When Al2GaInSb4 (space group P-4m2) (at 2 gigapascals) is calculated with PBEsol, the atomic volume is 29.3 Å^3/atom.
We ran PBEsol on CdO3Zn2 (space group P3m1) and found that its atomic volume is 13.1 Å^3/atom.
We ran SevenNet-0 (machine-learned potential) on Al2CaP2 (space group R-3m) and found that its atomic volume is 21.6 Å^3/atom.
We ran OFR2 on InPt5 (space group P-62m) and found that its atomic volume is 15.8 Å^3/atom.
When S3Ti (space group Cmcm) is calculated with r2SCAN+D3(BJ), the atomic volume is 18.7 Å^3/atom. In experiments on S3Ti (P21/m), the volume is 18.12 Å³/atom (293 K, diffraction).
We ran HSE06 on RuTiV2 (space group F-43m) (at 9 gigapascals) and found that its atomic volume is 13.1 Å^3/atom.
When PtS2SeSnTe (space group C2/m) (+1.2% uniaxial strain parallel to [010]) is calculated with r2SCAN+D3(BJ), the atomic volume is 24.1 Å^3/atom.
When Al2AuTi (space group P4/mmm) is calculated with BLYP, the atomic volume is 16.8 Å^3/atom.
When Al2GaN2P (space group P3m1) (-1.5% uniaxial strain parallel to [11-20]) is calculated with SevenNet-l3i5 (machine-learned potential), the atomic volume is 13.6 Å^3/atom.
When Hf2PtTe6 (space group P-3m1) is calculated with HSE06+D3(BJ), the atomic volume is 26.6 Å^3/atom.
When Cu2Hf (space group P6/mmm) (+1.5% (0001) biaxial strain) is calculated with PBEsol, the atomic volume is 14.7 Å^3/atom.
When CaF6K2Mg (space group Fm-3m) is calculated with PBEsol, the atomic volume is 14.7 Å^3/atom.
When AuRbS (space group P-6m2) is calculated with MACE-MPA-0 (machine-learned potential), the atomic volume is 28.6 Å^3/atom. When AuRbS (Cmcm) is measured, the volume is 29.63 Å³/atom (diffraction).
When HfPd2Cu (space group I4/mmm) is calculated with r²SCAN, the atomic volume is 15.3 Å^3/atom.
We ran r²SCAN on CoGaNiZn (space group I-4m2) and found that its atomic volume is 11.6 Å^3/atom.
When full-Heusler Pd2ScSn is calculated with rev-vdW-DF2, the atomic volume is 17.9 Å^3/atom. Experiment gives Pd2ScSn (Fm-3m) a volume of 17.19 Å³/atom (diffraction).
We ran BEEF-vdW on Ge12PbSi3 (space group P3m1) and found that its atomic volume is 24.5 Å^3/atom.
When O2Sn (space group I-4) is calculated with HSE06, the atomic volume is 24.5 Å^3/atom. In the lab, O2Sn (P42/mnm) shows a volume of 11.92 Å³/atom (diffraction).
We ran HSE06 on As4GaIn4P (space group Imm2) (-2.4% uniaxial strain parallel to [010]) and found that its atomic volume is 26.4 Å^3/atom.
We ran EAM (force field) on alpha-Zr (space group P63/mmc) and found that its atomic volume is 23.2 Å^3/atom. When it is measured, the volume is 23.28 Å³/atom (diffraction).
We ran r2SCAN+D3(BJ)-ATM on CaMgZn2Bi2N6 (space group P1) and found that its atomic volume is 14.8 Å^3/atom.
When rock-salt SnTe is calculated with MACE-MPA-0 (machine-learned potential), the atomic volume is 32.7 Å^3/atom. In the lab, it shows a volume of 31.11 Å³/atom (diffraction).
When Hg3S8Zn5 (space group P3m1) is calculated with PBEsol, the atomic volume is 21.4 Å^3/atom.
We ran SevenNet-0 (machine-learned potential) on F6LaPbRb (space group P3) and found that its atomic volume is 16.8 Å^3/atom.
We ran HSE06 on Ag4Al3 (space group Immm) and found that its atomic volume is 16.6 Å^3/atom.
We ran optPBE-vdW on CTe2 (space group R-3c) and found that its atomic volume is 37.2 Å^3/atom.
When MgZn4O5 (space group I4/mmm) (+1.5% biaxial strain in the (100) plane) is calculated with PBEsol, the atomic volume is 9.9 Å^3/atom.
When Cd2HgMg2SeTe4 (space group Cm) (-2% (010) biaxial strain) is calculated with r²SCAN, the atomic volume is 32.6 Å^3/atom.
We ran SevenNet-0 (machine-learned potential) on KTiF2BrCl (space group I4/mmm) and found that its atomic volume is 22.7 Å^3/atom.
We ran MS-B86bl on GeMn2Rh (space group P4/mmm) and found that its atomic volume is 13.8 Å^3/atom.
When AsNa2PS4 (space group P1) is calculated with LDA, the atomic volume is 21.1 Å^3/atom.
We ran r2SCAN+D3(BJ) on Ba2O6PdZr (space group Fm-3m) and found that its atomic volume is 13.6 Å^3/atom.